Computed values

| Crystal | Space group | Case | expt. | Functional | Remark | Result |
|---|---|---|---|---|---|---|
| gamma-CuBr | F-43m | - | C44 = 14.7 GPa | HSE06+D3 | - | C33 57.7 GPa; C44 15.9 GPa; C66 15.9 GPa |
| alpha-AlTi3C2 | - | - | - | DFT (PBE) | the same as without the splitting, since it is a metal in PBE | highest zone-centre mode frequency (LO/TO splitting included) 654 cm-1 |
| CsCl-type GaRh | - | - | volume = 13.55 Å³/atom (diffraction) | HSE06+D3 | - | mean atomic volume 13.0 Å^3/atom |
| cubic V2FeO4 | Fd-3m, #227 | - | - | r2SCAN+rVV10 | - | formation energy per atom -2.35 eV atom⁻¹ |
| rhombohedral KBO2 | R-3c, #167 | - | formation enthalpy = -981.6 kJ/mol (298.15 K) | vdW-DF-cx | - | formation energy per atom -2.37 eV atom⁻¹ |
| GdScO3 | Pnma | - | - | BLYP | - | Gd spin moment 6.79 Bohr magnetons |
| MnP-type IrSi | Pnma, #62 | - | - | r2SCAN+rVV10 | - | cohesive energy per atom 6.93 eV atom⁻¹ |
| monoclinic ZrCa3Si2O9 | P21/c, #14 | - | - | BLYP | - | formation energy per atom -3.27 eV atom⁻¹ |
| alpha-NaVO3 | C2/c | - | formation enthalpy = -1145 kJ/mol (monoclinic, 298 K) | DFT (PBEsol) | - | formation energy per atom -2.33 eV atom⁻¹ |
| orthorhombic ZnGeN2 | Pna21 | - | a = 5.467, b = 6.446, c = 5.191 Å (powder XRD, on the paper's own axes) | r2SCANh | - | length of lattice vector a 5.435 angstrom; lattice constant b 6.415 angstrom; c-axis lattice parameter 5.173 angstrom |
| α-MnS | Fm-3m | - | formation enthalpy = -51.2 kcal/mol (α, 298 K) | PBE0 | - | formation energy per atom -1.19 eV atom⁻¹ |
| monoclinic Zn2MoO7Se | P21, #4 | - | - | PBE0 | - | computed minimum vertical gap between the valence and conduction bands 6.14 eV |
| CrP4 | C2/c | - | - | r2SCANh | - | mean atomic volume 16.0 Å^3/atom |
| hexagonal Pr2O3 | - | - | a = 3.85, c = 6 Å (A-type (hexagonal La2O3 type)) | rev-vdW-DF2 | - | length of lattice vector a 3.887 angstrom; c-axis lattice parameter 6.061 angstrom |
| B2 RuSc | Pm-3m, #221 | r²SCAN-relaxed geometry | - | RPA | - | cohesive energy per atom 5.79 eV atom⁻¹ |
| perovskite ZrBaS3 | Pnma, #62 | - | static permittivity = 80 (distorted perovskite (GdFeO3 type), single crystal, impedance spectroscopy) | r2SCAN+rVV10 | - | static εr 61.5 |
| theta-Fe4Al13 | C2/m | - | - | LAK | - | formation energy per atom -0.10 eV atom⁻¹ |
| Al | Fm-3m | - | volume = 16.60 Å³/atom (diffraction) | PBE0 | - | mean atomic volume 16.1 Å^3/atom |
| inverse spinel TiFe2O4 | Imma, #74 | - | TiFe2O4 (spinel, Fd-3m): saturation moment per atom = 0.0514 μB | optB86b-vdW | - | net spin moment 0.03 μB per atom |
| RbFeMo2O8 | P-3m1 | - | RbFeMo2O8 (P-3): ordered moment = 3.9 μB (for Fe, 2 K, neutron diffraction) | BEEF-vdW | - | Fe spin moment 3.84 Bohr magnetons |
| orthorhombic Sn3ZnCs2Se8 | P212121, #19 | - | - | DFT (PBE) | it relaxed far from the starting structure | formation energy per atom -0.69 eV atom⁻¹ |
| triclinic InHg7S6Cl5 | P-1, #2 | - | volume = 25.02 Å³/atom (293 K, diffraction) | revPBE | it relaxed far from the starting structure | mean atomic volume 32.2 Å^3/atom |
| Cs2MgGe3Se8 | P212121 | - | band gap = 2.04 eV (orthorhombic) | MS2 | - | computed minimum vertical gap between the valence and conduction bands 2.11 eV |
| monoclinic Zn2Te3O8 | C2/c, #15 | - | - | HSEsol | - | high-frequency dielectric constant 3.86 |
| monoclinic Pb2KCl5 | P21/c, #14 | - | - | DFT (PBE) | it relaxed far from the starting structure | formation energy per atom -1.41 eV atom⁻¹ |
| orthorhombic In4Ba5Te4S7 | Imm2, #44 | - | band gap = 2.13 eV (optical absorption edge) | BLYP | - | computed energy gap 1.09 eV |
| roaldite (Fe4N) | - | - | saturation moment per atom = 1.78 μB | B3LYP | - | net spin moment 2.19 μB per atom |
| perovskite ScPrO3 | - | r²SCAN-relaxed geometry | band gap = 4.74 eV | r2SCAN with independent particles and HSE06's gap, where absorption reaches 1 per μm | 4f levels left out | computed optical band gap 6.15 eV |
| orthorhombic ZrSi2 | Cmcm, #63 | - | formation enthalpy = -159.4 kJ/mol, or -0.5507 eV/atom (orthorhombic, 298 K) | rVV10 | - | formation energy per atom -0.54 eV atom⁻¹ |
| NaCl-type YbP | - | - | ordered moment = 0.79 μB (for Yb) | rev-vdW-DF2 | - | Yb spin moment 0.00 Bohr magnetons |
| magnesite (MgCO3) | R-3c, #167 | - | bulk modulus = 117 GPa | optB88-vdW, Reuss's bound, as under hydrostatic pressure | - | bulk modulus B0 108 GPa |
| AlB2-type VB2 | P6/mmm | - | formation enthalpy = -203.9 kJ/mol (hexagonal) | optB88-vdW | - | formation energy per atom -0.71 eV atom⁻¹ |